DFT results

Formula	Space group	Case	Functional	Remark	Result	observed
C6H16ClIN2Zn	C2/c, no. 15	at 1 GPa	r2SCAN+D3(BJ)	-	computed smallest direct gap 5.235 eV	-
indium digermanate	P43212, no. 96	on the lattice of Y2Ge2O7	OFR2	-	computed smallest direct gap 1.340 eV	unstrained In2Ge2O7 (C2/m): band gap = 4.43 eV
nickel hexathiohypodiphosphate	C2/m, no. 12	+2% uniaxial strain along [100]	HSEsol	-	computed smallest direct gap 2.823 eV; largest atomic spin magnetic moment 1.481 Bohr magnetons	unstrained NiPS3 (monoclinic layered honeycomb, C2/m): ordered moment = 1.05 μB (for Ni, quoted from earlier experiment); unstrained NiPS3 (monoclinic, C2/m): optical gap = 1.6 eV
Ba3Sc4O9	R-3, no. 148	-3% biaxial strain in the (0001) plane, other dimensions held	HSE	-	computed smallest direct gap 5.294 eV	-
K3SiCl7	P4/mbm, no. 127	-	HSE06@PBE	-	computed smallest direct gap 4.786 eV	-
Rn	Fm-3m	started as R-3m	DD-r2SCANH	-	computed smallest direct gap 8.282 eV	-
diarsenic pentasulfide	C2/m, no. 12	-	r2SCAN+D3(BJ)	-	computed smallest direct gap 1.585 eV	-
C10H10Cl6IN2P	C2/m, no. 12	-	HSE06+D3(BJ)	-	computed smallest direct gap 3.278 eV	-
B3 beryllium selenide	-	-	GGA-PBEsol	-	computed smallest direct gap 4.263 eV	smallest direct gap = 5.5 eV (zincblende, direct gap at zone centre)
AlGaNb2O8	Cm, no. 8	+1% uniaxial strain along [001]	HSE	-	computed smallest direct gap 5.378 eV	-
tricalcium dinitride	P63/mmc, no. 194	-	r²SCAN	-	computed smallest direct gap 1.802 eV	Ca3N2 (α, anti-bixbyite, Ia-3): band gap = 1.55 eV
YLu2TaO7	Cmcm, no. 63	-	GGA-PBEsol	-	computed smallest direct gap 3.182 eV	-
lead(II) zirconate	Amm2, no. 38	+3% shear strain between [100] and [010]	QSGW	-	computed smallest direct gap 4.665 eV	-
KPH	P1, no. 1	+3% uniaxial strain along [100], other dimensions held	GW (G0W0@r2SCAN)	-	computed smallest direct gap 3.852 eV	-
Hg3Pb2S2Te3	Cm, no. 8	-	r²SCAN	-	computed smallest direct gap 0.887 eV	-
GeZrO3	Pm-3m	-	rev-vdW-DF2+U	-	computed smallest direct gap 1.845 eV	-
α-CF4	C2/c	at 6 GPa	CAM-B3LYP	-	computed smallest direct gap 16.14 eV	-
CaCd2AsSb	P3m1, no. 156	on the lattice of CaMg2AsSb	HSE	-	computed smallest direct gap 0.497 eV	-
GaAl5P4As2	Cm	-1% biaxial strain in the (001) plane	HSE06@PBE	-	computed smallest direct gap 2.337 eV	-
1T-titanium disulphide	-	-2% uniaxial strain along [0001]	sX-LDA	-	computed smallest direct gap 1.014 eV	-
zinc telluride	P42/mnm, no. 136	-	r²SCAN	-	computed smallest direct gap 1.914 eV	ZnTe (F-43m): band gap = 2.26 eV (298 K)
Mn2RuC6N6	P-31m, no. 162	-	HSE	-	computed smallest direct gap 4.524 eV; largest atomic spin magnetic moment 4.522 Bohr magnetons	-
Au4Sc4TeSe7	Pm, no. 6	on the lattice of Au4In4TeSe7	HSE	doubtful: a control may not isolate what it is meant to, or may not be quite as described	computed smallest direct gap 1.880 eV	-
C10H22MgN4O16P4	P-1, no. 2	at 2 GPa	r2SCANh	-	computed smallest direct gap 5.474 eV	-